PET-OMAD-S (machine-learned potential) gives Cd2PI (P3m1) (remark: without LO-TO splitting) a highest phonon wavenumber at q = 0 (without LO–TO splitting) of 317 1/cm.
DFT (PBEsol) gives Ca₃Cl₃P (Pm-3m) (remark: without LO-TO splitting) a highest phonon wavenumber at q = 0 (without LO–TO splitting) of 277 1/cm.
PET-OMat-S+D3(BJ) (machine-learned potential) gives ordered Hg₀.₂₅Mg₀.₇₅S₀.₇₅Se₀.₂₅ (P3m1) a formation energy from the elements of -1.1 eV/atom.
DFT (LDA) gives hexagonal NiSe (P6₃/mmc) (under 3 GPa pressure) a near-Fermi-level density of states (DOS, window half-width ≈ 0.2 eV) of 0.597 states/eV per atom and a mean Fermi velocity ⟨v_F⟩ of 4.514 10⁵ m/s.
DFT (LDA) predicts that GePdW (P4/nmm) has a near-Fermi-level density of states (DOS, window half-width ≈ 0.2 eV) of 0.620 states/eV per atom.
revTPSS gives alpha-WB (I41/amd) a volume per atom of 10 Å^3/atom. Experimentally, it has a volume of 10.27 Å³/atom (diffraction).
DFT (LDA) gives N₃TaZr₂ (I4/mmm) a near-Fermi-level density of states (DOS, window half-width ≈ 0.2 eV) of 0.354 states/eV per atom.
DFT (PBE) predicts that Al₂GaSb₄Tl (P-4m2) has a B_0 of 42 GPa.
r2SCAN+rVV10 gives Re2O4Cl5 (P1) (+1.5% biaxial strain in the (001) plane) a lattice parameter a of 5.614 Å, a cell parameter along the b axis of 6.017 Å, a unit-cell parameter c of 7.670 Å, a theoretical density of 4.270 g cm⁻³, a ⟨d_NN⟩ of 1.960 Å and a d_min(Cl–first shell) of 2.196 Å. As measured, Re2O4Cl5 (P1) has a = 5.78, b = 6.02 Å (crystal structure determination, on the paper's own axes).
rigid-ion Morse (force field) gives Ba₂O₆SnTi (P4/mmm) ((001) plane strained biaxially by +3%) a volume per atom of 14 Å^3/atom.
DFT (PBE) predicts that Co₄RuSi₁₀ (C2/m) (under 8 GPa pressure) has a volume per atom of 13 Å^3/atom.
rev-vdW-DF2 gives C₂NbZr (P4/mmm) a calculated band-gap energy of 0.0 eV.
DFT (PBE) gives AlGa₂O₆Sc (R3) (remark: doubtful) a hole effective mass m_h* harmonically averaged over directions of 2.148 m_0.
rev-vdW-DF2 predicts that ordered CdS₀.₅Se₀.₂₅Te₀.₂₅ (P4mm) has a near-Fermi-level density of states (DOS, window half-width ≈ 0.2 eV) of 0.125 states/eV per atom.
DFT (LDA) predicts that rock-salt InSb ((001) plane strained biaxially by +1%) has a volume per atom of 27 Å^3/atom. As measured, unstrained InSb (F-43m) has a volume of 34.12 Å³/atom (diffraction).
MACE-MPA-0 (machine-learned potential) predicts that SnSe2 (I-42d) (on the lattice of GeSe2) has a lowest zone-centre optic mode frequency (negative when imaginary) of 46.51 1/cm.
PBE+U predicts that Ca₂CrO₉V₂ (P2₁) has a lattice parameter a of 7.947 Å, a cell parameter along the b axis of 5.904 Å, a unit-cell parameter c of 8.524 Å and a ∠(a, c) of the conventional cell of 111.1 degrees.
hybrid DFT (HSE06) gives a sheet of GaSbSe3 (remark: doubtful: the step to a band edge, which was taken from another method's bands, may not hold here) a valence band maximum below the vacuum level of 5.1 eV.
DFT (r2SCAN) predicts that Co₂FePt (Pmmm) has a magnetic moment of 1.7 Bohr magnetons per atom.
PET-OMat-S (machine-learned potential) gives a sheet of VTe2 (+2.25% uniaxial strain in its plane, at right angles to a shortest lattice vector) a strain energy per atom of 2.408 meV/atom and an in-plane uniaxial stress (+ tensile, − compressive) of 0.904 N/m.
GW (G0W0@PBE) gives BaSnTi2O6 (Amm2) a calculated smallest valence-to-conduction band gap at the same k-point of 3.612 eV.
DFT (PBE) predicts that C₂Ge₂Hf₃Sn (P3m1) has a formation energy from the elements of -0.1 eV/atom.
DFT (r2SCAN) predicts that Ba3HfSn2O9 (Pmmm) (on the lattice of Ba3HfTi2O9) (remark: doubtful) has a hole effective mass m_h* harmonically averaged over directions of 1.566 m_0.
RPBE predicts that Ni (initial structure: Fmmm) has a near-Fermi-level density of states (DOS, window half-width ≈ 0.2 eV) of 1.651 states/eV per atom, a mean Fermi velocity ⟨v_F⟩ of 2.874 10⁵ m/s, a spin polarization near the Fermi level of -79.24 %, a largest single-site spin moment (m_max) of 0.714 μB and an energy relative to fcc of 0.00 meV/atom. In the lab, it shows an ordered moment of 0.62 μB (for Ni, neutron scattering).
GFN1-xTB (tight binding) predicts that SiC (P-6m2) has a near-Fermi-level density of states (DOS, window half-width ≈ 0.2 eV) of 0.405 states/eV per atom, a mean Fermi velocity ⟨v_F⟩ of 5.684 10⁵ m/s and a relative energy E_rel (reference: R3m structure) of 1356 meV/atom.
DFT (r2SCAN) gives Hf3Ge3N8 (R-3m) a lattice parameter a of 6.166 Å, a unit-cell parameter c of 14.93 Å, a theoretical density of 8.770 g cm⁻³ and a ⟨d_NN⟩ of 1.974 Å.
RPBE predicts that AlGaIn₄P₆ (Pm) has a calculated band-gap energy of 0.9 eV.
PET-OMat-S (machine-learned potential) predicts that InLi₂Mg (Fm-3m) has a volume per atom of 19 Å^3/atom.
WC predicts that AgMn₆N₂Zn (P4/mmm) has a magnetic moment of 1.0 Bohr magnetons per atom.
DFT (PBE) predicts that CdLi₂Pb (Fm-3m) has a near-Fermi-level density of states (DOS, window half-width ≈ 0.2 eV) of 0.341 states/eV per atom, a mean Fermi velocity ⟨v_F⟩ of 10.40 10⁵ m/s, a Voigt–Reuss–Hill shear modulus of 16.52 GPa, a Hill-averaged Young's modulus of 42.56 GPa, a C11 of 41.83 GPa and a C12 of 29.22 GPa.
DFT (PBEsol) gives SiTi (Cmmm) a near-Fermi-level density of states (DOS, window half-width ≈ 0.2 eV) of 0.541 states/eV per atom.
DFT (PBEsol) gives ordered PbSn₂Se₁.₅Te₁.₅ (P2/m) ((001) plane strained biaxially by -1.2%) a strain energy per atom of 1.833 meV/atom and an average in-plane normal stress (+ tensile, − compressive) of -0.838 GPa.